First-principles data

PBE+U run on CoAg2MgF7 in Ima2, No. 46 finished: formation energy = -2.32 eV/atom
GGA-PBE run on CoPtB2 in P21/m, No. 11 (remark: doubtful: it includes the strain energy of another functional's geometry) finished: formation energy = -0.11 eV/atom
GGA-PBEsol run on AlScCu2O4 in C2/m, No. 12 finished: formation energy = -2.23 eV/atom
PBE+D4 run on LiKBr3 in R-3c, No. 167 finished: formation energy = -1.43 eV/atom
PW91 run on BN, sheet finished: formation energy = -1.29 eV/atom
DFT-LDA run on HgSnS2 in R3m, No. 160 (remark: doubtful: it includes the strain energy of another functional's geometry) finished: formation energy = -0.26 eV/atom
revPBE run on HgCd5S3Se3 in P3m1, No. 156 finished: formation energy = -0.62 eV/atom
GGA-PBE run on Co17Lu2B3 in R-3m, No. 166 finished: formation energy = -0.09 eV/atom
r²SCAN run on Ti3NbO8 in C2/m, No. 12 finished: formation energy = -3.23 eV/atom
r²SCAN run on Al2PCl in Pmn21, No. 31 (remark: doubtful: it includes the strain energy of another functional's geometry) finished: formation energy = -0.71 eV/atom
MS2 run on GaB2N3 in P3m1, No. 156 (remark: doubtful: it includes the strain energy of another functional's geometry) finished: formation energy = -0.53 eV/atom
optB86b-vdW run on 2H-carborundum, input structure: wurtzite (B4) (remark: doubtful: it includes the strain energy of another functional's geometry) finished: formation energy = -0.28 eV/atom [measured: SiC (phase not stated): formation enthalpy -15.2 kcal/mol]
SCAN run on MgZn3S4 in Cm (remark: doubtful: it includes the strain energy of another functional's geometry) finished: formation energy = -1.12 eV/atom
GGA-PBEsol run on Cd5STe4 in R3m, No. 160 finished: formation energy = -0.40 eV/atom
GGA-PBEsol run on ZnNi2O4 in Imma finished: formation energy = -1.05 eV/atom
PBE+D3(BJ) run on Ga2SeS in R3m, No. 160 finished: formation energy = -0.63 eV/atom
PBE+U run on Mn3Bi4O6F6 in I-43m finished: formation energy = -2.26 eV/atom
GGA-PBEsol run on BaSiCO in P3m1 (remark: doubtful) finished: formation energy = -0.80 eV/atom
r²SCAN run on IrCo2 in P-3m1 (remark: not the ground state; doubtful: it includes the strain energy of another functional's geometry) finished: formation energy = 0.06 eV/atom
GGA-PBEsol run on lead(II) zirconate in P4mm, No. 99 finished: formation energy = -2.59 eV/atom
SevenNet-0 (machine-learned potential) run on cubic perovskite barium zirconium oxide, Amm2 starting geometry finished: formation energy = -3.27 eV/atom [measured: formation enthalpy -1780 kJ/mol (298 K, Barin's thermochemical tables)]
GGA-PBEsol run on TiMg4SiO8 in P3m1, No. 156 finished: formation energy = -2.88 eV/atom
rev-vdW-DF2 run on ReNbTe4 in P-6m2, No. 187 finished: formation energy = -0.13 eV/atom
optB88-vdW run on infinite-layer FeSrO2, spin-polarized, FM finished: formation energy = -2.34 eV/atom
MACE-MPA-0 (machine-learned potential) run on Zn5MgO6 in Cm, No. 8 finished: formation energy = -1.77 eV/atom
GGA-PBEsol run on VTiSr2O6 in P4/mmm, No. 123 finished: formation energy = -3.07 eV/atom
GGA-PBEsol run on InAu2As2P in P3m1 finished: formation energy = 0.17 eV/atom
SevenNet-l3i5 (machine-learned potential) run on HfLaNO2 in I212121, No. 24 finished: formation energy = -2.88 eV/atom
GGA-PBEsol run on ZnHgTe2 in P3m1, No. 156 finished: formation energy = -0.24 eV/atom
GGA-PBE run on Ir2O3 in Pnma finished: formation energy = -0.17 eV/atom
LAK run on Al2IrRh in P4/mmm, No. 123 (remark: doubtful: it includes the strain energy of another functional's geometry) finished: formation energy = -1.11 eV/atom
r²SCAN+rVV10+SOC run on tantalum(III) nitride in I41md, No. 109 (remark: doubtful: it includes the strain energy of another functional's geometry) finished: formation energy = -1.37 eV/atom [measured: TaN (phase not stated): formation enthalpy -58.2 kcal/mol (298 K)]